Computed values

| Compound | Space group | Method | Result | observed |
|---|---|---|---|---|
| RbSrSi2NH6F22 | P1, #1 | r2SCAN | volume per atom 12.9 A^3/atom | - |
| NaMgAs | P4/nmm, #129 | r2SCAN | theoretical E_g (direct) 1.70 eV | - |
| BiNbO4 (bismuth niobate) | P3121, #152 | r2SCAN | D_calc 4.92 g/cm3; energy above the lowest-energy combination of other phases 156 meV atom⁻¹; E_coh 5.49 eV atom⁻¹ | BiNbO4 (phase not stated): density 7.297 g/cm³ (from XRD lattice parameters) |
| Si3As2Se3 | P-1, #2 | r2SCAN+rVV10 | volume per atom 25.1 A^3/atom | - |
| Ti7Mn8Ga | R3m | r2SCAN | largest atomic magnetic moment 3.67 μ_B; saturation magnetization 0.36 T; absolute spin polarisation at the Fermi level 43 % | - |
| ZrFe5Ge | P4/nmm, #129 | r2SCAN | volume per atom 13.9 A^3/atom | - |
| cubic SrF2 | Fm-3m | the RPA on formation and cohesion (on r2SCAN's orbitals) | E_f (RPA) -4.19 eV atom⁻¹; RPA atomization energy per atom 5.19 eV atom⁻¹ | formation enthalpy -1216.3 kJ/mol, or -4.202 eV/atom (298 K), cohesive energy 5.28 eV per atom (heats of formation) |
| Mg5P2Te2 | P-3m1, #164 | r2SCAN+rVV10 | volume per atom 25.6 A^3/atom | - |
| TiO2 (titanium dioxide) | P3121, #152 | r2SCAN | clamped-ion permittivity ε_∞ computed with the r2SCAN functional 3.53 | TiO2 (rutile, P42/mnm): electronic permittivity 7.33 (low temperature) |
| Th5Pt4Cd | Pmmm, #47 | r2SCAN | volume per atom 26.1 A^3/atom | - |
| TaNb7Mn16Sn8 | I4mm | r2SCAN | net magnetization 1.37 Bohr magnetons per atom | - |
| Mg12Bi7Sb | R-3, #148 | HSE06 | theoretical E_g (direct) 0.74 eV | - |
| Sr3BiO5 | P1, #1 | r2SCAN | volume per atom 17.1 A^3/atom | - |
| MgSiP2 (magnesium silicon phosphide) | Pna21, #33 | r2SCAN | volume per atom 20.9 A^3/atom | MgSiP2 (I-42d): volume 20.65 Å³/atom (diffraction) |
| CrTaN2 | R3m, #160 | r2SCAN | net magnetization 0.00 Bohr magnetons per atom | - |
| Tl2MoSe4 | C2, #5 | r2SCAN | volume per atom 28.6 A^3/atom | - |